* SrLu2HfO6 (space group R-3): MACE-MPA-0+D3(BJ) (machine-learned potential) atomic volume 15 Å3/atom
* ZrCuN2 (space group P3m1, trigonal): r2SCAN meta-GGA atomic volume 12 Å3/atom
* RhBaSi (space group P213, cubic): CHGNet 0.3.0 (machine-learned potential) atomic volume 25 Å3/atom
* Pt7Ti (space group Fm-3m, cubic): DFT (PBEsol) atomic volume 15 Å3/atom
* LuNi4Ga2Al (space group R-3m), -1% biaxial strain in the (10-10) plane: DFT (PBEsol) atomic volume 13 Å3/atom
* ordered InP0.25As0.25Sb0.5 (space group Amm2, orthorhombic), at 1 GPa: MACE-MPA-0 (machine-learned potential) atomic volume 31 Å3/atom
* GaCuCl4 (space group I-4, tetragonal): DFT (PBEsol) atomic volume 25 Å3/atom; vs experiment: GaCuCl4 (P-42c): volume 24.90 Å³/atom (288 K, diffraction)
* AgRuF6 (space group P-31c, trigonal), at 20 GPa: r2SCAN meta-GGA atomic volume 11 Å3/atom
* ZnNi2IrSc4 (space group R-3m, rhombohedral), -1.5% uniaxial strain along [1-100]: MACE-MPA-0 (machine-learned potential) atomic volume 17 Å3/atom
* MgK2Cl2Br2 (space group I4/mmm, tetragonal): r2SCAN meta-GGA atomic volume 29 Å3/atom
* CaAl2Sb (space group P4/mmm): HSE06 hybrid DFT atomic volume 23 Å3/atom
* ordered Hg0.8Zn0.2Se0.2Te0.8 (space group I-4m2, tetragonal), -2% biaxial strain in the (001) plane: SOGGA atomic volume 31 Å3/atom